DFT results

Task: estimate the HSE06 result for Ga2Al4Sb5P (No. 156).
Answer: computed min. direct gap 0.628 eV and median photon energy hν for optical transitions 4.213 eV

Q: What does HSE06 give for Cu3N (Pm-3m)?
A: The computed min. direct gap is 1.639 eV.
Experimentally, Cu3N (cubic anti-ReO3, Pm-3m) has a smallest direct gap of 1.68 eV (film, 300 K, FTIR transmission and reflection).